DFT results

RhCuAl₆ (P6̄m2) by LAK => calculated bandgap 0.00 eV
C₄H₅NO₃ (P2₁2₁2₁), under 1 GPa pressure by rVV10 => calculated bandgap 4.00 eV
V₂CrCo₉ (P4/mmm) by HSE12 => calculated bandgap 0.00 eV
Mg3Y4Co2 (P2/m), -1.5% uniaxial strain along [100] by hybrid DFT (HSE06) => calculated bandgap 0.00 eV
hexagonal Mn₅Ge₃ (P6₃/mcm) by DFT (PBEsol) => calculated bandgap 0.00 eV; vs observed: band gap 0 eV (metallic, no gap)
ordered Ge₀.₈₇₅Si₀.₁₂₅ (Cm), +1.5% uniaxial deformation along [100] by GFN1-xTB (tight binding) (remark: doubtful: the gap is so narrow that the bands may be crossed or inverted) => calculated bandgap 0.09 eV
Fe₃CoSi₄ (R3) by WC => calculated bandgap 0.00 eV
K₂BaSnI₆ (R3) by DFT (PBEsol) => calculated bandgap 2.84 eV
dizirconium silicide (Pnma) by DFT (r2SCAN) => calculated bandgap 0.00 eV; vs observed: Zr2Si (tetragonal, I4/mcm): band gap 0 eV (metallic, no gap)
CSe2 (Pa-3) by rVV10 => calculated bandgap 2.14 eV
B2 scandium arsenide by mBEEF => calculated bandgap 0.00 eV; vs observed: ScAs (Fm-3m): band gap 0 eV (metallic, no gap)
TiCu₃Al₂ (P6₃/mmc) by LAK => calculated bandgap 0.00 eV
Sc₂HfO (P6₃/mmc) by HSEsol => calculated bandgap 0.00 eV
Be₂Zn₅S₅Se₂ (R3m) by hybrid DFT (HSE06) => calculated bandgap 3.12 eV
ordered Rb₂MgSn₀.₅Si₀.₅ (Amm2), at the lattice parameters of Cs₄Mg₂SnSi by DFT (r2SCAN) => calculated bandgap 0.21 eV
C₆H₁₅N₃O₇ (P2₁), under 2 GPa pressure by DFT-LDA => calculated bandgap 3.50 eV
potassium hexafluoroaluminate (I4/mmm) by hybrid DFT (HSE06) => calculated bandgap 7.65 eV
InN (P42/mnm), -1% biaxial strain in the (001) plane by hybrid DFT (HSE06) => calculated bandgap 0.88 eV; vs observed: InN (phase not stated): band gap 0.7 eV (298 K, low doping, approximate)
Sc2In3YN6 (P3m1) by hybrid DFT (HSE06) => calculated bandgap 2.37 eV
alpha-rhombohedral boron by DFT (r2SCAN) => calculated bandgap 1.60 eV; vs observed: B (phase not stated): band gap 1.55 eV (298 K)
Sn₆H₁₆O₄P₂ (P1̄), ε_biax = +0.75% in the (100) plane by DFT (r2SCAN) => calculated bandgap 2.94 eV
C₆H₆N₂O₅ (P2₁/c), under 2 GPa pressure by r2SCAN+D3(BJ) => calculated bandgap 2.84 eV
silver(III) oxide (Fdd2), ε_biax = +2% in the (100) plane by DFT (r2SCAN) => calculated bandgap 0.65 eV
Ba₂ZrPbO₆ (C2/m) by WC => calculated bandgap 2.16 eV
SrZrBiSbO₈ (Cm) by hybrid DFT (HSE06) => calculated bandgap 2.04 eV
Sr₄Al₅Zn (Amm2) by hybrid DFT (HSE06) => calculated bandgap 0.00 eV
ordered Ba₀.₂₅Sr₀.₇₅PtTe (C2/m), -1% uniaxial deformation along [010] by hybrid DFT (HSE06) => calculated bandgap 0.00 eV
LiCuZnHfS₄ (P222), -1% uniaxial deformation along [010] by DFT (r2SCAN) => calculated bandgap 1.57 eV
NiTa2F12 (P-1) by DFT (PBEsol) => calculated bandgap 1.78 eV
Au2CdGeTe4 (I-42m) by hybrid DFT (HSE06) => calculated bandgap 0.00 eV
CoFeAl (I4mm) by DFT-LDA => calculated bandgap 0.00 eV
Nb4Mo3Ru (Pmmm), +2% biaxial strain in the (001) plane by DFT (PBEsol) => calculated bandgap 0.00 eV